Simulation summary

DFT-PBEsol run on antifluorite sodium oxide, -2% axial strain in the [001] direction finished: average volume per atom = 14 A^3/atom; vs measured: unstrained Na2O (Fm-3m): volume = 14.25 Å³/atom (diffraction)
DFT-PBEsol run on TaNbN [P3m1] finished: enthalpy of formation = -0.9 eV per atom
PET-MAD-S 1.6 (machine-learned potential) run on Ga3BP4 [P-43m] finished: aggregate compressional wave velocity V_P = 6.754 km s⁻¹, shear sound speed (polycrystalline) = 4.055 km s⁻¹, Debye temperature Θ_D from the average sound velocity = 511.7 K
DFT-PBEsol run on zinc-blende BP [F-43m] finished: harmonic mean of the directional hole effective masses = 0.279 mₑ, G_Hill = 163.3 GPa, VRH Young's modulus = 370.7 GPa, elastic constant C11 = 346.3 GPa, elastic constant C12 = 80.87 GPa; vs measured: shear modulus = 136 GPa, Young's modulus = 324 GPa, C11 = 315 GPa (zincblende), C12 = 100 GPa (zincblende, 298 K, Brillouin scattering)
DFT-PBEsol run on In4As3N [P-43m] finished: average volume per atom = 24 A^3/atom
PBE+D3(BJ) run on rock-salt NaCl [Fm-3m], at 4 GPa finished: calculated lowest direct band-gap energy E_dir = 5.804 eV; vs measured: NaCl (Fm-3m) at ambient pressure: band gap = 9.0 eV
DFT-r2SCAN run on Hf2TiC2N [P-3m1] finished: DOS within ~0.2 eV of E_F = 0.166 states/eV per atom
DFT-r2SCAN run on NbC (niobium carbide) [P6_3/mmc], using the NbN cell parameters (remark: doubtful) finished: mean Fermi speed = 4.506 10⁵ m/s
DFT-PBEsol run on wurtzite lithium iodide finished: volumetric mass density = 3.495 g/cm3, average nearest-neighbour interatomic distance = 2.743 Å, a-axis lattice constant = 4.496 Å, cell length c = 7.267 Å, minimum nearest-neighbour distance for Li = 2.743 Å; vs measured: LiI (B1, Fm-3m): density = 4.06 g/cm³; LiI (P63mc): a = 4.514, c = 7.311 Å (film, X-ray diffraction)
DFT-PBEsol run on LuAu2 [I4/mmm] finished: volumetric mass density = 16.33 g/cm3, average nearest-neighbour interatomic distance = 2.931 Å, a-axis lattice constant = 3.617 Å, cell length c = 8.843 Å, Lu-site bond length averaged over the 10 nearest neighbours = 2.949 Å; vs measured: a = 3.623, c = 8.875 Å (MoSi2 type)
HSE06@PBE run on B1 lithium chloride finished: calculated bandgap = 7.9 eV; vs measured: band gap = 9.4 eV (rock salt, mostly low-temperature values)
DFT (LDA) run on KLiTe [P4/nmm], under 4 GPa (remark: doubtful) finished: harmonic mean of the directional hole effective masses = 0.672 mₑ